| Crystal | Space group | System | observed | Theory | Volume [Å³ per atom] |
|---|---|---|---|---|---|
| Ba4PoTe3 | Pm-3m | - | - | HSE12 | 44.2 |
| LaYCu2Ge2 | P-3m1 | - | - | PET-MAD-S 1.6 (machine-learned potential) | 20.5 |
| BiNbO4 | Cm | - | BiNbO4 (P-1): volume = 13.55 Å³/atom (diffraction) | DFT-PBEsol | 15.2 |
| Be6S5O | P31m | - | - | r²SCANh | 12.9 |
| SrAgCuZn | R3m | - | - | DFT-r2SCAN | 22.4 |
| Cu2ZrP2 | P-3m1 | - | - | DFT-PBEsol | 15.0 |
| PbHg2ZnTe4 | Pmm2 | - | - | optB88-vdW | 38.0 |
| double perovskite Ba2ScSbO6 | - | (001) plane strained biaxially by +0.75% | - | DFT-r2SCAN | 14.0 |
| Zr2MoPt | Fm-3m | - | - | PET-OMAD-S (machine-learned potential) | 17.8 |
| MoAuSe4 | P2/m | - | - | DFT-HSE06 | 23.3 |
| LaCu2GeSi | I4mm | - | - | DFT-PBEsol | 17.1 |
| Na2Fe2OSe2 | I4/mmm | - | - | DFT-r2SCAN | 17.4 |
| ZnBi2ZrO6 | R3 | - | - | SevenNet-0 (machine-learned potential) | 14.2 |
| CsSbCl6 | R-3 | (0001) plane strained biaxially by +1.2% | - | mBEEF | 32.6 |
| Sr4SbPBr2 | I-4m2 | at p = 2 GPa | - | mBEEF | 32.9 |
| Mn3Mo | Immm | - | - | OFR2 | 12.1 |